DFT results

MgLi4SiTe4I2 (C222) | r²SCAN+rVV10 | G 9 GPa | Young's modulus 25 GPa
Ir3AsP (I4/mmm) | r2SCAN | G 46 GPa | Young's modulus 124 GPa
cobalt gold oxide CoAuO2 (P63/mmc) | r2SCAN | G 75 GPa | Young's modulus 200 GPa
thallium hafnium oxide Tl2HfO3 (P21) | r²SCAN+rVV10 | G 12 GPa | Young's modulus 32 GPa
Rh (P-62m) | r2SCAN | G 105 GPa | Young's modulus 279 GPa [measured: Rh (Fm-3m): shear modulus = 154.2 GPa; Rh (fcc, Fm-3m): Young's modulus = 379 GPa]
palladium silicide Pd5Si2 (C2/c) | r2SCAN | G 33 GPa | Young's modulus 93 GPa
SrLi2SiSe4 (I-42m) | r2SCAN | G 22 GPa | Young's modulus 55 GPa
lithium hafnium nitride LiHf2N3 (P-3m1) | PBEsol | G 92 GPa | Young's modulus 228 GPa
Hg3CdIn2O10B2 (Pbam) | r2SCAN | G 35 GPa | Young's modulus 95 GPa
TiGe2F8 (C2/c) | r²SCAN+U+rVV10 | G 11.1 GPa | Young's modulus 28.4 GPa
Sb9Te (P-3m1) | r²SCAN+D4 | G 25 GPa | Young's modulus 61 GPa
intermetallic CaNi4Zn8 (I4/mmm) | r2SCAN | G 47 GPa | Young's modulus 124 GPa
rubidium molybdenum oxide RbMo2O4 (P21/m) | r2SCAN | G 41 GPa | Young's modulus 107 GPa
GeNb2MoS6 (P6322) | r2SCAN | G 52 GPa | Young's modulus 126 GPa
beryllium nickel aluminum oxide BeNiAl4O8 (P63mc) | r²SCAN+U | G 133 GPa | Young's modulus 333 GPa
CrMn2SbO6 (P-1) | r²SCAN+U | G 59 GPa | Young's modulus 157 GPa
Hf4AsTe7 (P3m1) | r2SCAN | G 15 GPa | Young's modulus 37 GPa
Co7Li16Cs16BO32 (P1) | r²SCAN+U | G 20 GPa | Young's modulus 51 GPa
PbV2O7 (C2) | r²SCAN+U | G 30 GPa | Young's modulus 79 GPa
ZrHfY3RbO9 (P21/m) | PBEsol | G 66 GPa | Young's modulus 168 GPa
lanthanum telluride La5Te4 (I4/m) | r2SCAN | G 21 GPa | Young's modulus 55 GPa
Ca6Mn5TiO18 (P21/c) | r²SCAN+U | G 114 GPa | Young's modulus 286 GPa
barium ruthenium arsenide BaRu2As2 (P4/nmm) | r2SCAN | G 41 GPa | Young's modulus 106 GPa
CdTeO4 (Pbcn) | r2SCAN | G 45 GPa | Young's modulus 119 GPa
hafnium tantalum carbide HfTaC2 (R-3m) | r2SCAN | G 220 GPa | Young's modulus 528 GPa [measured: HfTaC2 (alloy, Fm-3m): Young's modulus = 559.3 GPa]
ZrSiS (P4/nmm) | r2SCAN | G 94 GPa | Young's modulus 228 GPa
lead indium chloride PbInCl3 (Pnma) | r²SCAN+rVV10 | G 8 GPa | Young's modulus 21 GPa
NbZrCaNaO6 (P21) | r2SCAN | G 86 GPa | Young's modulus 215 GPa
ordered Ta0.5Nb0.5C (P63/mmc) | r2SCAN | G 218 GPa | Young's modulus 535 GPa
barium nickel oxide BaNi4O8 (R-3m) | r²SCAN+U | G 46 GPa | Young's modulus 119 GPa
Co5Si (Pmmn) | r2SCAN | G 71 GPa | Young's modulus 189 GPa
Mo2SiSe4S2 (P21/c) | r2SCAN | G 14 GPa | Young's modulus 35 GPa